Ag (space group Im-3m) / DFT-PBE / mean atomic volume 18 Å³ per atom; vs measured: Ag (Fm-3m): volume = 17.05 Å³/atom (293 K, diffraction)
α-CaF₂ / RPBE / mean atomic volume 15 Å³ per atom; vs measured: volume = 13.58 Å³/atom (diffraction)
MgGeP₂ (space group R3̄m, #166) / SevenNet-l3i5 (machine-learned potential) / mean atomic volume 18 Å³ per atom
zinc-blende BSb / DFT-PBE / mean atomic volume 19 Å³ per atom
AlSb (space group F4̄3m, #216), under biaxial strain of -1.5% in the (110) plane / DFT-PBEsol / mean atomic volume 29 Å³ per atom; vs measured: unstrained AlSb (F-43m): volume = 28.86 Å³/atom (diffraction)
zinc-blende AlP (space group F4̄3m, #216), under biaxial strain of +3% in the (001) plane / PET-OMAD-S (machine-learned potential) / mean atomic volume 21 Å³ per atom
brucite MgH₂O₂ (space group P3̄m1, #164) / PET-OMat-S+D3(BJ) (machine-learned potential) / mean atomic volume 8 Å³ per atom; vs measured: volume = 8.15 Å³/atom (diffraction)
Ca₂PI (space group R3̄m, #166), pressure: 8 GPa / optB88-vdW / mean atomic volume 25 Å³ per atom; vs measured: Ca2PI (R-3m) at ambient pressure: volume = 29.75 Å³/atom (diffraction)
cubic BAs (space group F4̄3m, #216), pressure: 9 GPa / DFT-PBEsol / mean atomic volume 13 Å³ per atom; vs measured: BAs (F-43m) at ambient pressure: volume = 13.63 Å³/atom (diffraction)
A15 V3Sn (space group Pm-3n) / PET-OMAD-S (machine-learned potential) / mean atomic volume 15 Å³ per atom; vs measured: volume = 14.99 Å³/atom (diffraction)
ordered Ga₀.₅Al₀.₅N (space group R3m, #160), pressure: 3 GPa / DFT-PBEsol / mean atomic volume 11 Å³ per atom
LiBGeSe4 (space group I-4) / DFT-PBEsol / mean atomic volume 22 Å³ per atom
ordered Sc₀.₅In₀.₂₅Al₀.₂₅N (space group R3̄m, #166) / DFT-PBE / mean atomic volume 11 Å³ per atom
A15-type V₃Ge / PET-OMat-S (machine-learned potential) / mean atomic volume 14 Å³ per atom; vs measured: volume = 13.55 Å³/atom (diffraction)
ZrPd₂Si₂ (space group I4/mmm, #139) / PET-OMAD-S (machine-learned potential) / mean atomic volume 15 Å³ per atom
HfTiN2 (space group P4/nmm), 2 + 2 superlattice / DFT-PBE / mean atomic volume 11 Å³ per atom
L11 PtAg (space group R-3m) / EAM (force field) / mean atomic volume 15 Å³ per atom
ordered AlP₀.₅As₀.₅ (space group P3m1, #156), under biaxial strain of -1.2% in the (112̄0) plane / DFT-PBE / mean atomic volume 22 Å³ per atom
zinc-blende InSb / r2SCAN+rVV10 / mean atomic volume 35 Å³ per atom; vs measured: volume = 33.98 Å³/atom (diffraction)
delafossite CuRhO₂ / DFT-PBE / mean atomic volume 12 Å³ per atom; vs measured: volume = 11.71 Å³/atom (diffraction)
chalcopyrite ZnGeAs₂ (space group I4̄2d, #122) / DFT-PBE / mean atomic volume 23 Å³ per atom; vs measured: volume = 22.40 Å³/atom (diffraction)
CrB-type NbB (space group Cmcm, #63), [010] axis strained uniaxially by +0.5% / SevenNet-0 (machine-learned potential) / mean atomic volume 12 Å³ per atom; vs measured: unstrained NbB (Cmcm): volume = 11.39 Å³/atom (diffraction)
ordered ZnS₀.₅Se₀.₅ (space group P4̄m2, #115) / Stillinger-Weber (force field) / mean atomic volume 21 Å³ per atom
CdAg₂S₂ (space group P3̄m1, #164) / vdW-DF-C09 / mean atomic volume 19 Å³ per atom
half-Heusler LiZnP, pressure: 3 GPa / DFT (LDA) / mean atomic volume 14 Å³ per atom; vs measured: LiZnP (F-43m) at ambient pressure: volume = 16.08 Å³/atom (diffraction)
HfZr₂B₆ (space group R3̄m, #166) / DFT-PBEsol / mean atomic volume 10 Å³ per atom
GeSSe (space group P3m1) / DFT (LDA) / mean atomic volume 20 Å³ per atom
hexagonal VB₂ / DFT-PBEsol / mean atomic volume 8 Å³ per atom; vs measured: volume = 7.82 Å³/atom (diffraction)
perovskite KTaO₃, under biaxial strain of +1.2% in the (001) plane / DFT-PBE / mean atomic volume 13 Å³ per atom; vs measured: unstrained KTaO3 (Pm-3m): volume = 12.69 Å³/atom (298 K, diffraction)
In₂GaN₃ (space group I4/mmm, #139) / MACE-MPA-0 (machine-learned potential) / mean atomic volume 12 Å³ per atom
RuIrPtCu (space group P3m1, #156) / DFT-PBEsol / mean atomic volume 14 Å³ per atom
wurtzite GaP (space group P63mc) / DFT (LDA) / mean atomic volume 20 Å³ per atom; vs measured: GaP (F-43m): volume = 20.24 Å³/atom (diffraction)